With WC, we obtain for MgZn2S3 (P3m1) (+1% biaxial strain in the (0001) plane) a calculated minimum direct band gap of 2.113 eV.
Calculations on Mg2Sc2S2Se3 (P-3m1, #164) (at the lattice parameters of Mg2Ga2S2Se3) with HSE06+D3 yield a calculated minimum direct band gap of 2.458 eV.
Calculations on Cs2Na2SeTe (P4mm, #99) with DSH yield a calculated minimum direct band gap of 3.720 eV.
With B3PW91, we obtain for AgCu2PS4 (Pmn21) (+0.8% biaxial strain in the (001) plane) a calculated minimum direct band gap of 2.892 eV.
In experiments on ZnTe (F-43m) at ambient pressure, the band gap is 2.39 eV (2 K). With GW (G0W0@r²SCAN), we obtain for ZnTe (P63mc) (at 4 GPa) a calculated minimum direct band gap of 2.814 eV.
With PBE0, we obtain for CsNaS (P4/nmm) a calculated minimum direct band gap of 4.484 eV.
With DFT (r2SCAN), we obtain for Cs3RbCu2P2 (Pm) a calculated minimum direct band gap of 1.141 eV.
With hybrid DFT (HSE06), we obtain for the calcium tin fluoride Ca2SnF8 (C2/m, #12) (at the lattice parameters of Sr2SnF8) a calculated minimum direct band gap of 6.893 eV.
Calculations on KGeO6I (P312, #149) (+2.4% [1-100] uniaxial strain, lateral dimensions fixed) with PBEsol0 yield a calculated minimum direct band gap of 5.528 eV, a strain energy of 5.473 meV/atom and a σ (uniaxial, tension positive) of 5.026 GPa.
Calculations on the scandium indium nitride Sc2InN3 (I4/mmm, #139) with optB88-vdW yield a calculated minimum direct band gap of 0.604 eV.
With DFT (r2SCAN), we obtain for the cesium potassium gold phosphide CsKAuP (P21/m, #11) (at a pressure of 1 GPa) a calculated minimum direct band gap of 1.014 eV.
Calculations on the sodium lanthanum bismuth sulfide Na2LaBiS4 (P2/m, #10) (+1.5% [100] uniaxial strain, lateral dimensions fixed) with DD-r²SCANH yield a calculated minimum direct band gap of 3.304 eV.